Simulation summary

hexagonal BN, +1.2% axial strain in the [11̄00] direction by r2SCAN+rVV10 → average volume per atom 9 Å^3/atom; vs experiment: unstrained BN (P63/mmc): volume 9.04 Å³/atom (diffraction)
Pb3ZrTi2O9 (space group Pmm2), +3% biaxial strain in the (010) plane by DFT (LDA) → average volume per atom 13 Å^3/atom
TiBiFe₂O₆ (space group R3, no. 146) by PET-OMat-S (machine-learned potential) (remark: not the ground state) → average volume per atom 12 Å^3/atom
HfZr₂TiO₈ (space group I4̄2m, no. 121), +0.8% axial strain in the [001] direction by DFT-PBE → average volume per atom 11 Å^3/atom
Si₂N₂O (space group Cmc2₁, no. 36) by MACE-MPA-0 (machine-learned potential) → average volume per atom 12 Å^3/atom; vs experiment: volume 11.70 Å³/atom (diffraction)
Ag2ClBr (space group P4/mmm) by PET-MAD-S 1.6 (machine-learned potential) → average volume per atom 23 Å^3/atom
GeSi₂O₆ (space group C222, no. 21), pressurized to 6 GPa by rigid-ion Morse (force field) → average volume per atom 14 Å^3/atom
cinnabar-phase HgSe (space group P3₁21, no. 152) by SevenNet-l3i5 (machine-learned potential) → average volume per atom 25 Å^3/atom; vs experiment: HgSe (F-43m): volume 27.98 Å³/atom (diffraction)